First-principles data

At the r2SCAN level, the (01-12) face of RbSbF₆ (R-3) (outermost layer F, subsurface F, from the bulk band edges) shows an ionization potential of 10.19 eV. At the HSE06 level, the (100) surface of cubic SrHfO3 (Pm-3m) (ending in HfO2 over SrO, from the bulk band edges) shows an ionization potential of 5.78 eV. According to r²SCAN+rVV10, the (11-1) face of Ag₂GeTe₃ (Cc) (outermost layer Te, subsurface Te and AgGe, from the bulk band edges) has an ionization potential of 4.90 eV. According to HSE06, the (11-2) face of MgCr₃O₉ (Cc) (outermost layer O, subsurface O, a half layer of O and CrO, from the bulk band edges) has an ionization potential of 8.32 eV. According to HSE06, the (010) face of Ag₂CdSnTe₃S (Cm) (outermost layer CdSnTeS, subsurface Ag, from the bulk band edges) has an ionization potential of 5.34 eV. At the r2SCAN level, the (10-14) face of calcite (CaCO₃) (outermost layer O, subsurface CaCO, from the bulk band edges) shows an ionization potential of 6.55 eV. According to HSE06, the (001) face of ThCr2Si2-type BaZn₂P₂ (outermost layer a half layer of Ba, subsurface P, from the bulk band edges) (remark: The ionisation energy lies outside the usual range, so it may be wrong) has an ionization potential of 1.35 eV. Experiment gives BaZn2P2 (I4/mmm) an ionisation energy of 4.9 eV (powder, photoelectron yield spectroscopy). At the HSE06 level, the (10-14) face of SrTiO₃ (R-3c) (outermost layer O, subsurface SrTiO, from the bulk band edges) shows an ionization potential of 7.16 eV. When SrTiO3 (cubic perovskite, Pm-3m) is measured, the ionisation energy is 7.5 eV ((001) face, photoelectron spectroscopy).